CdMgSSe [P3m1] by revTPSS => average volume per atom 26.1 A^3/atom
TbYAl4 [P6/mmm], -1.2% biaxial strain in the (11-20) plane by MACE-MPA-0 (machine-learned potential) => average volume per atom 20.5 A^3/atom
Ba2ZrSnO6 [Fm-3m] by r2SCAN => average volume per atom 14.5 A^3/atom
η-AuSn4 [Ccce], +0.5% biaxial strain in the (001) plane by MACE-MPA-0 (machine-learned potential) => average volume per atom 26.3 A^3/atom [experiment: unstrained AuSn4 (Aea2): volume = 24.84 Å³/atom (diffraction)]
Pb2Si6C7Ge [P3m1] by LDA => average volume per atom 13.2 A^3/atom
trigonal Cs3Sb2Br9 [P-3m1], -1% uniaxial strain along [1-100] by MACE-MPA-0+D3(BJ) (machine-learned potential) => average volume per atom 37.7 A^3/atom [experiment: unstrained Cs3Sb2Br9 (P-3m1): volume = 37.80 Å³/atom (diffraction)]
Ga5P2As2Sb [R3m], -3% biaxial strain in the (0001) plane by GFN1-xTB (tight binding) => average volume per atom 23.3 A^3/atom
B6N3AsP2 [Cm] by PBEsol => average volume per atom 8.8 A^3/atom
NiAl7 [Cmmm], -2% uniaxial strain along [100] by PBE => average volume per atom 15.4 A^3/atom
Zr3VN4 [Pm-3m], -0.5% biaxial strain in the (001) plane by SevenNet-l3i5 (machine-learned potential) => average volume per atom 11.6 A^3/atom
B1 rubidium chloride, at 1.5 GPa by PBE => average volume per atom 34.7 A^3/atom [experiment: RbCl (Fm-3m) at ambient pressure: volume = 35.60 Å³/atom (diffraction)]
Sc4AlN5 [R-3m] by PBE => average volume per atom 10.9 A^3/atom
Ba2SrHf3O9 [P-3m1] by PBE => average volume per atom 14.6 A^3/atom
rock-salt hafnium monocarbide [Fm-3m], +2% biaxial strain in the (001) plane by r2SCAN => average volume per atom 12.8 A^3/atom
W2SSe3 [P-3m1], P-3m1 order with 20% unlike pairs by SevenNet-l3i5+D3(BJ) (machine-learned potential) => average volume per atom 19.3 A^3/atom
HfZrTi2O8 [C2/m] by PBE => average volume per atom 11.7 A^3/atom